Calculated properties

monoclinic Sn₂Ca₄S₃O₅ [No. 6], -1% (001) biaxial strain
functional: HSE06
volume: 17.2 Å³/atom

monoclinic NbLu₂LiO₆ [No. 14], +1.6% (010) biaxial strain
functional: WC
calculated band gap E_g: 3.48 eV

tetragonal InCuAg₂ [No. 123]
functional: MACE-MPA-0 (machine-learned potential)
bulk modulus B_0: 80 GPa

tetragonal Ni₁₀RhCo [No. 139]
functional: PBEsol
calculated band gap E_g: 0.00 eV

tetragonal ScYSe [No. 129], +1.6% (001) biaxial strain
functional: MACE-MPA-0 (machine-learned potential)
volume: 22.5 Å³/atom

hexagonal NiPd₅ [No. 189]
functional: LDA
electronic density of states near the Fermi level (within about 0.2 eV): 2.082 states/eV per atom
spin polarization around the Fermi energy: -43.31 %
largest atomic spin magnetic moment: 0.843 Bohr magnetons

NbCo4Ti5 [P4/mmm]
functional: PBEsol+SOC
remark: doubtful
net magnetic moment μ: 0.00 μ_B/atom

rhombohedral Sn₂BiKO₆ [No. 146]
functional: PBEsol
volume: 13.6 Å³/atom

trigonal Cd₆Hg₂S₇Se [No. 156], +2% (112̄0) biaxial strain
functional: HSE06
calculated band gap E_g: 1.13 eV

rhombohedral MoTiCN [No. 160]
functional: LAK
electronic density of states near the Fermi level (within about 0.2 eV): 0.362 states/eV per atom
mean Fermi velocity ⟨v_F⟩: 5.543 10⁵ m/s

Ni₂Lu Laves phase
functional: PBEsol
bulk modulus B_0: 147 GPa

tetragonal CuWBa₂O₆ [No. 139], +2% (001) biaxial strain
functional: PBEsol
volume: 13.1 Å³/atom
measured: unstrained CuWBa2O6 (I4/m): volume 13.37 Å³/atom (diffraction)

cubic Hg₃BeS₄ [No. 215], +1.2% (001) biaxial strain
functional: PBEsol
hole effective mass (harmonic mean over directions): 0.875 mₑ
ΔE vs. the undeformed cell: 1.135 meV atom⁻¹
average in-plane stress (tensile positive): 0.746 GPa

MgPd3 [P63/mmc]
functional: TASK
electronic density of states near the Fermi level (within about 0.2 eV): 0.893 states/eV per atom

rhombohedral Cu₆Ta₇ [No. 166], +1% (0001) biaxial strain
functional: ADP (force field)
volume: 15.8 Å³/atom

monoclinic W₅Ta₂Mo [No. 6]
functional: r2SCAN
volume: 16.3 Å³/atom

In8AlGaP6Sb4 [C2]
functional: PET-OMAD-S+D3(BJ) (machine-learned potential)
volume: 26.8 Å³/atom

rhombohedral HfSn₂GeO₆ [No. 146]
functional: r2SCAN+rVV10
average electron effective mass: 0.89 mₑ

Pt4NiAg [P4/mmm], spins alternating (110) planes
functional: BEEF-vdW
remark: doubtful: differences from other cells or methods may come from unequal k-meshes, smearings or other settings
electronic density of states near the Fermi level (within about 0.4 eV): 1.195 states/eV per atom

KPrS2 [R-3m], +0.8% biaxial strain in the (0001) plane
functional: r2SCAN+SOC
net magnetic moment μ: 0.50 μ_B/atom

orthorhombic NbTi₃CN₃ [No. 38]
functional: LDA
electronic density of states near the Fermi level (within about 0.2 eV): 0.356 states/eV per atom

tetragonal Al₈Ir [No. 139], at p = 20 GPa
functional: LAK
electronic density of states near the Fermi level (within about 0.2 eV): 0.365 states/eV per atom

orthorhombic Ga₆Ti₅ScLa₃ [No. 22]
functional: r2SCAN
net magnetic moment μ: 0.40 μ_B/atom

MoRuIrO6 [P-3m1], at 6 GPa
functional: r2SCAN
volumetric change: -1.869 %

tetragonal Al₅CoPt₄ [No. 123]
functional: HSE06
formation energy per atom: -1.01 eV/atom

orthorhombic Co₂VTa₃ [No. 42]
functional: vdW-DF3-opt1
electronic density of states near the Fermi level (within about 0.2 eV): 0.930 states/eV per atom

Sc5Ni [C2/m]
functional: r2SCAN
volume: 21.8 Å³/atom

SiPb [I-4m2]
functional: AM05
electronic density of states near the Fermi level (within about 0.2 eV): 0.467 states/eV per atom
mean Fermi velocity ⟨v_F⟩: 12.19 10⁵ m/s

TaCu2 [Immm]
functional: PBEsol
formation energy per atom: 0.13 eV/atom

W16AgAu [C2/m]
functional: PBEsol
lowest ω_opt(Γ) (< 0 if imaginary): 49.37 cm⁻¹

trigonal SnHfSe₂Te₂ [No. 156], at p = 1.5 GPa
functional: rev-vdW-DF2
volume: 27.2 Å³/atom

Ti2NbMo3 [R-3m]
functional: HSE06
lowest ω_opt(Γ) (< 0 if imaginary): 162.8 cm⁻¹